Task: estimate the GGA-PBEsol result for CdHg2Zn2Se5 in I-4m2 (+2% biaxial strain in the (001) plane, other dimensions held).
Answer: lowest optical phonon at the zone centre (negative if imaginary) 24.67 cm⁻¹

Q: What does HSE give for Pd4AuSn in C2/m (ε_[001] = +1.5%, uniaxial)?
A: The lowest optical phonon at the zone centre (negative if imaginary) is 93.93 cm⁻¹.

Task: estimate the HSE result for Sc3In2Al2N7 in R-3m.
Answer: lowest optical phonon at the zone centre (negative if imaginary) 77.04 cm⁻¹

Task: estimate the GGA-PBEsol result for Cs2MoBr5 in P4/mmm (remark: not the ground state).
Answer: lowest optical phonon at the zone centre (negative if imaginary) -40.77 cm⁻¹

Task: estimate the GGA-PBEsol result for half-Heusler ScAuSn in F-43m.
Answer: lowest optical phonon at the zone centre (negative if imaginary) 153.6 cm⁻¹, mean lattice thermal conductivity at 300 K 11.19 W/(m K) and mean lattice thermal conductivity at 300 K with a single isotope of each element 11.30 W/(m K)
When it is measured, the thermal conductivity is 11 W/(m K) (polycrystal, 295 K, less the electrons' part, flash diffusivity with Dulong-Petit heat capacity).

Task: estimate the GGA-PBEsol result for CaNb2O6 in C2/m (-1% (001) biaxial strain).
Answer: lowest optical phonon at the zone centre (negative if imaginary) 142.4 cm⁻¹, mean electronic relative permittivity 4.294 and long-wavelength refractive index (mean over directions) 2.072
Measurements on unstrained CaNb2O6 (fersmite, Pbcn) find a refractive index of 2.18 (single crystal, greatest principal value).

Task: estimate the GGA-PBEsol result for NaAgF6 in R-3m (at 1.5 GPa).
Answer: lowest optical phonon at the zone centre (negative if imaginary) -62.29 cm⁻¹, mean electronic relative permittivity 3.839 and long-wavelength refractive index (mean over directions) 1.959

Q: What does PET-OMAD-S (machine-learned potential) give for Zr2HgI2Br2 in C2/m?
A: The lowest optical phonon at the zone centre (negative if imaginary) is 10.09 cm⁻¹.

Task: estimate the GGA-PBEsol result for CoRh2Ni in I-4m2.
Answer: lowest optical phonon at the zone centre (negative if imaginary) 177.1 cm⁻¹

Task: estimate the DFT-LDA result for LaHBrI in R3m (at 2 GPa).
Answer: lowest optical phonon at the zone centre (negative if imaginary) 92.38 cm⁻¹

Task: estimate the r²SCAN result for Ru2Si in P-62m (on the lattice of Co2Si).
Answer: lowest optical phonon at the zone centre (negative if imaginary) 153.5 cm⁻¹

Task: estimate the r²SCAN result for VIrCo in P6_3/mmc (+0.75% (0001) biaxial strain).
Answer: lowest optical phonon at the zone centre (negative if imaginary) 113.8 cm⁻¹

Task: estimate the r²SCAN result for EuOCl in R-3m.
Answer: lowest optical phonon at the zone centre (negative if imaginary) 82.05 cm⁻¹

Q: What does GGA-PBEsol give for η-AuSn4 in Ccce (+1.6% biaxial (010) strain at constant perpendicular cell length)?
A: The lowest optical phonon at the zone centre (negative if imaginary) is 29.38 cm⁻¹.

Q: What does HSE give for TiCrC2 in R3m (on the lattice of TiMoC2)?
A: The lowest optical phonon at the zone centre (negative if imaginary) is 211.9 cm⁻¹.

Q: What does r²SCAN give for B4CO4 in I-4?
A: The lowest optical phonon at the zone centre (negative if imaginary) is 487.7 cm⁻¹, the mean lattice thermal conductivity at 300 K is 130.9 W/(m K), the lattice thermal conductivity across the c axis at 300 K is 133.4 W/(m K) and the mean lattice thermal conductivity at 300 K with a single isotope of each element is 138.1 W/(m K).

Q: What does MACE-MPA-0 (machine-learned potential) give for NbW4Mo in C2/m?
A: The lowest optical phonon at the zone centre (negative if imaginary) is 147.0 cm⁻¹.

Task: estimate the GGA-PBEsol result for GaAl2As3 in C222.
Answer: lowest optical phonon at the zone centre (negative if imaginary) 76.63 cm⁻¹

Task: estimate the GGA-PBEsol result for MgAgVO4 in I-4.
Answer: lowest optical phonon at the zone centre (negative if imaginary) 46.61 cm⁻¹, mean electronic relative permittivity 3.887, mean lattice thermal conductivity at 300 K 1.134 W/(m K), lattice thermal conductivity across the c axis at 300 K 1.172 W/(m K), lattice thermal conductivity along the c axis at 300 K 1.058 W/(m K) and mean lattice thermal conductivity at 300 K with a single isotope of each element 1.134 W/(m K)

Q: What does HSE give for ZrSi2 in Cmcm (-3% biaxial strain in the (001) plane)?
A: The lowest optical phonon at the zone centre (negative if imaginary) is 159.8 cm⁻¹.

Task: estimate the GGA-PBEsol result for Rb2Ag2SeTe in P-6m2 (-1% (10-10) biaxial strain).
Answer: lowest optical phonon at the zone centre (negative if imaginary) 39.26 cm⁻¹

Q: What does r²SCAN give for VCuZn6 in P4/mmm?
A: The lowest optical phonon at the zone centre (negative if imaginary) is 96.82 cm⁻¹.

Task: estimate the PET-OMAD-S (machine-learned potential) result for LaAg2 in I4/mmm.
Answer: lowest optical phonon at the zone centre (negative if imaginary) 100.7 cm⁻¹

Task: estimate the HSE result for ZrCuSi2 in P4/nmm (in the ZrCuGe2 lattice).
Answer: lowest optical phonon at the zone centre (negative if imaginary) 128.8 cm⁻¹

Q: What does GGA-PBEsol give for MoSnS4 in I-4?
A: The lowest optical phonon at the zone centre (negative if imaginary) is 18.17 cm⁻¹.

Task: estimate the GGA-PBEsol result for Ti6InSn in P-6m2.
Answer: lowest optical phonon at the zone centre (negative if imaginary) 89.84 cm⁻¹, resistivity from phonons at 300 K (in the basal plane) 148.8 μΩ cm, resistivity from phonons at 300 K (along c) 54.80 μΩ cm, electron-phonon coupling constant λ 0.424 and electrons' mean free path at 300 K 2.622 nm

Q: What does SevenNet-0 (machine-learned potential) give for NbCrN in P4/nmm ([100]–[001] shear strain: +1.5%)?
A: The lowest optical phonon at the zone centre (negative if imaginary) is 76.97 cm⁻¹.

Q: What does r²SCAN give for ZrNbAl4 in F-43m?
A: The lowest optical phonon at the zone centre (negative if imaginary) is 153.6 cm⁻¹.

Task: estimate the PET-MAD-S 1.6 (machine-learned potential) result for Ti2Al in P-62m.
Answer: lowest optical phonon at the zone centre (negative if imaginary) 128.7 cm⁻¹

Task: estimate the PET-OMAD-S (machine-learned potential) result for In2Al3As4P in R3m.
Answer: lowest optical phonon at the zone centre (negative if imaginary) 33.77 cm⁻¹, mean lattice thermal conductivity at 300 K 15.72 W/(m K), lattice thermal conductivity across the c axis at 300 K 18.89 W/(m K), lattice thermal conductivity along the c axis at 300 K 9.396 W/(m K) and mean lattice thermal conductivity at 300 K with a single isotope of each element 15.74 W/(m K)

Q: What does GGA-PBEsol give for CsVOBrCl3 in P1 (-2% biaxial strain in the (100) plane)?
A: The lowest optical phonon at the zone centre (negative if imaginary) is 43.39 cm⁻¹.

Task: estimate the DFT-LDA result for BiSbSeTe2 in P2/m (ε_[010] = +1.5%, uniaxial).
Answer: lowest optical phonon at the zone centre (negative if imaginary) 45.27 cm⁻¹